Calculated properties

r2SCAN meta-GGA run on ScOF (Pca21), (111) surface finished: E_surf = 1.07 J/m^2
r2SCAN meta-GGA run on Ba3Er2O5Te (P4/mmm) (remark: 4f moments left out) finished: magnetic moment per atom = 0.00 μ_B/atom
HSE06 hybrid DFT run on monoclinic Na3TaO4 (C2/c) finished: calculated band gap Eg = 6.39 eV
VASP (PBEsol with hybrid band edges) run on CuGaS2:Zn (N_Zn = 10^15 cm⁻³, T_growth = 920 °C, anion share = 1, Cu share = 1) finished: log₁₀(p/cm⁻³) = 18.03, compensating charge density (log10 of the value in cm⁻³) = 19.46, supersaturation expressed as a chemical potential difference = -1.57 eV
r2SCAN meta-GGA run on orthorhombic ErPt (Cmcm) finished: mean atomic volume = 21.2 A^3/atom
HSE06+D3 run on AlSiAsSe (P-3m1) finished: magnetic moment per atom = 0.00 μ_B/atom
r2SCAN meta-GGA run on monoclinic YTiO2N (Cc), (010) facet finished: VBM depth below vacuum = 5.21 eV
HSE06 hybrid DFT run on vacancy-ordered double perovskite K2TiCl6 finished: calculated band gap Eg = 3.39 eV
r2SCAN meta-GGA run on triclinic ordered NdPSe0.5S0.5 (P-1) finished: weighted surface energy γ̄ (Wulff shape) = 0.62 J/m^2, relative area of the most exposed facet family in the Wulff construction = 43 %, flatness of the equilibrium crystal shape = 1.68, elongation of the Wulff shape = 1.04, equilibrium morphology sphericity = 0.82, formation energy of a 5 nm nanoparticle = -1.605 eV/atom
r2SCAN meta-GGA run on marcasite-type RuAs2 (Pnnm) finished: calculated band gap Eg = 0.57 eV; vs expt.: band gap = 0.8 eV (powder, 300 K, optical reflectance)
RPBE against the same mixture run on orthorhombic Mo3Ge4Si2 (Pnma), compare: mixture finished: RPBE formation energy with respect to the mixture of competing phases = 6 meV atom⁻¹
Our DFT code (PBEsol) run on TiN: the TiN(001) surface with 3 O added, structure b9c57a finished: energy relative to the initial configuration = 0.12 eV
Our DFT code (PBEsol) run on In2O3: In2O3 with 2 F and 1 H added, in charge state −1, structure 46a398 finished: energy relative to the initial configuration = -0.58 eV
r2SCAN+rVV10 run on orthorhombic LaSn2O3I (Pmma) finished: magnetic moment per atom = 0.00 μ_B/atom
HSE06+D3 run on rhombohedral Cs2Ba2Mg3(CO3)6 (R-3) finished: heat of formation = -2.18 eV/atom
r2SCAN meta-GGA run on spinel CuRh2S4 finished: heat of formation = -0.58 eV/atom
r2SCAN meta-GGA run on HfO2: monoclinic HfO2 with 1 Si and 2 H added, and 1 Hf and 1 O removed, in charge state −2, structure 7ef6f2 finished: energy relative to the initial configuration = -3.25 eV
DFT (PBEsol) run on (111)-oriented silicon with 66.7% I and 33.3% H surface coverage at +1% strain finished: energy change upon grafting = -0.441 eV per site
r2SCAN+rVV10 run on orthorhombic Rb2PdAs2 (Cmcm) finished: magnetic moment per atom = 0.00 μ_B/atom
r2SCAN+rVV10 run on Y2GeCl2 (R-3m) finished: magnetic moment per atom = 0.00 μ_B/atom
Our DFT code (r2SCAN) run on WS2, doped with 10^20.5 cm⁻³ Nb, grown at 900 °C with anion share 0.8 finished: log₁₀(p/cm⁻³) = 20.50, decimal logarithm of the solubility in atoms per cubic centimetre = 20.74, supersaturation expressed as a chemical potential difference = -0.164 eV
r2SCAN meta-GGA run on mertieite-II (Pd8Sb3) finished: mean atomic volume = 16.7 A^3/atom; vs expt.: volume = 16.37 Å³/atom (diffraction)
r2SCAN+rVV10 run on tetragonal Ta7Mo2Bi (P4/nmm) finished: heat of formation = -0.06 eV/atom
r2SCAN meta-GGA run on NaAuH2 (R-3m) finished: magnetic moment per atom = 0.00 μ_B/atom